Simulation summary

Q: What does DD-PBE0 give for cubic BaY2O4 in Fd-3m?
A: The theoretical band gap is 5.8 eV.

Q: What does PBEsol give for tetragonal CdNiSnSe4 in I-4 (remark: not the ground state)?
A: The bulk modulus is 28 GPa.

Task: estimate the PET-OMAD-S (machine-learned potential) result for tetragonal YC2 in I4/mmm.
Answer: lowest optical phonon at the zone centre (negative if imaginary) 313.7 cm⁻¹

Task: estimate the LDA result for tetragonal HfNbCu in P4/nmm (remark: doubtful: it includes the strain energy of another functional's geometry).
Answer: formation energy -0.1 eV per atom

Task: estimate the r2SCAN result for tetragonal PdGe in P4/nmm.
Answer: resistivity from phonons at 300 K (in the basal plane) 14.25 μΩ cm, resistivity from phonons at 300 K (along c) 8.670 μΩ cm, electron-phonon coupling constant λ 0.285 and electrons' mean free path at 300 K 14.97 nm
Measurements on PdGe (Pnma) find a resistivity of 30 μΩ cm (film, 295 K) and a resistivity of 13 μΩ cm (grown by annealing Pd film on undoped Ge(001)).

Task: estimate the PBEsol result for trigonal In4Al2P3Sb3 in P3m1 (+1.6% axial strain along [11-20] at fixed cross-section).
Answer: lowest optical phonon at the zone centre (negative if imaginary) 26.60 cm⁻¹

Q: What does PBEsol give for hexagonal BaZnSi in P-6m2?
A: The density of states within about 0.2 eV of the Fermi level is 0.539 states/eV per atom, the mean Fermi velocity is 2.190 10⁵ m/s, the shear modulus (Hill average) is 32.85 GPa, the Young's modulus (Hill average) is 80.68 GPa, the elastic constant C11 is 102.9 GPa and the elastic constant C12 is 31.90 GPa.

Q: What does BEEF-vdW give for trigonal NaGaTe2 in P-3m1?
A: The formation energy is -0.4 eV per atom.

Q: What does LDA give for tetragonal Ti3Au in I4/mmm (using the Ti3Cu cell parameters)?
A: The density of states within about 0.2 eV of the Fermi level is 1.341 states/eV per atom.

Task: estimate the HSE12 result for MgZnSSe in Pmm2 (+1% biaxial strain in the (001) plane).
Answer: volume 23 Å³ per atom

Task: estimate the r²SCAN+rVV10 result for orthorhombic Mn6Mo2W in Fmmm (remark: doubtful).
Answer: magnetic moment 1.6 μB per atom

Q: What does SevenNet-0 (machine-learned potential) give for LiPbCl3 in Pm?
A: The bulk modulus is 12 GPa.

Task: estimate the WC result for tetragonal Cu2InGaS4 in I-4 (+1.8% shear deformation between [001] and [110]).
Answer: theoretical band gap 0.5 eV

Q: What does HSE03 give for monoclinic Hf2PtSe3STe2 in Cm?
A: The theoretical band gap is 0.6 eV.

Q: What does r2SCAN give for cubic ScPdCoIn in F-43m?
A: The magnetic moment is 0.3 μB per atom.

Q: What does r2SCAN give for γ-TiAl in P4/mmm?
A: The density of states within about 0.2 eV of the Fermi level is 0.806 states/eV per atom, the mean Fermi velocity is 4.043 10⁵ m/s, the Drude plasma energy (mean over directions) is 4.988 eV, the Drude plasma energy (in the basal plane) is 5.183 eV, the Drude plasma energy (along c) is 4.573 eV and the resistivity times mean free path, ρλ (mean over directions) is 9.148 10⁻¹⁶ Ω m².

Q: What does DD-RSH-CAM give for CdAlNO in Pmc21 (on the lattice of ZnAlNO)?
A: The theoretical smallest direct gap is 4.226 eV.

Task: estimate the MACE-MPA-0 (machine-learned potential) result for tetragonal Mg4NbS5 in I4/m.
Answer: bulk modulus 84 GPa

Task: estimate the r2SCAN result for YAgSn2S4 in P2/m (-1% uniaxial strain along [001]).
Answer: volume 23 Å³ per atom

Task: estimate the HSE06 result for monoclinic Sc2InGaN4 in C2/m.
Answer: formation energy -0.9 eV per atom

Task: estimate the QSGW result for trigonal YAlN2 in P3m1 (-1.5% axial strain in the [1-100] direction).
Answer: theoretical band gap 3.4 eV

Task: estimate the r2SCAN result for orthorhombic WMoSiN in Pmm2.
Answer: density of states within about 0.2 eV of the Fermi level 0.377 states/eV per atom, mean Fermi velocity 3.962 10⁵ m/s, Drude plasma energy (mean over directions) 4.049 eV and resistivity times mean free path, ρλ (mean over directions) 15.50 10⁻¹⁶ Ω m²

Task: estimate the r2SCAN result for monoclinic K2Zn2STe2 in C2/m.
Answer: mean distance from Zn to its nearest neighbour 2.283 Å

Task: estimate the LDA result for V in Im-3m.
Answer: density of states within about 0.2 eV of the Fermi level 1.800 states/eV per atom, mean Fermi velocity 3.958 10⁵ m/s, Drude plasma energy (mean over directions) 8.292 eV and resistivity times mean free path, ρλ (mean over directions) 3.414 10⁻¹⁶ Ω m²
Measurements on it find a plasma energy of 4.9 eV (295 K, Drude fit).